Computed values

Task: estimate the HSE12 result for Au3Pd2 in Immm.
Answer: calculated electronic band gap 0.00 eV

Q: What does TASK give for Li2O in Fm-3m?
A: The calculated electronic band gap is 7.14 eV.
Measurements on it find a band gap of 8.0 eV.

Task: estimate the DFT-LDA result for NbO in Pm-3m (+3% biaxial strain in the (110) plane, other dimensions held).
Answer: calculated electronic band gap 0.00 eV
As measured, unstrained NbO (Pm-3m) has a band gap of 0 eV (a metal, no gap).

Q: What does DFT (PBEsol) give for cubic RuSn in Pm3̄m (constrained to the RuAl lattice)?
A: The calculated electronic band gap is 0.00 eV.

Q: What does optPBE-vdW give for orthorhombic Pt₂B in Pnnm?
A: The calculated electronic band gap is 0.00 eV.

Q: What does revPBE0 give for monoclinic ordered SrZr₀.₅Ti₀.₅O₃ in C2/m?
A: The calculated electronic band gap is 4.96 eV.

Task: estimate the WC result for IrGe2 in Fm-3m (on the lattice of IrSn2).
Answer: calculated electronic band gap 0.00 eV

Q: What does LAK give for chalcopyrite ZnSnP2 in I-42d?
A: The calculated electronic band gap is 1.74 eV.
In the lab, it shows a band gap of 1.69 eV (295 K, band-to-band photoluminescence).

Task: estimate the HSE06+D3 result for Al2S2ClBr in Cm.
Answer: calculated electronic band gap 4.45 eV

Task: estimate the GW (G0W0@r2SCAN) result for tetragonal GaBP₂ in P4̄m2.
Answer: calculated electronic band gap 1.37 eV

Q: What does TASK give for cubic C in Fd3̄m (-1.5% isotropic strain within the (110) plane)?
A: The calculated electronic band gap is 4.10 eV.
In the lab, unstrained C (diamond, Fd-3m) shows a band gap of 5.5 eV (298 K).

Task: estimate the HSE06 hybrid DFT result for tetragonal Ca₂SeF₂ in I4/mmm.
Answer: calculated electronic band gap 3.71 eV